| formula | symmetry | expt. | theory | remark | result |
|---|---|---|---|---|---|
| γ-copper monoiodide | - | electronic permittivity = 5.5 (zincblende), refractive index = 2.346 (at 589.3 nm) | PBEsol | doubtful | average high-frequency dielectric constant 6.804; long-wavelength index of refraction (isotropic average) 2.608 |
| HfSiC2 | P63mc | - | PBEsol | doubtful | average high-frequency dielectric constant 12.78 |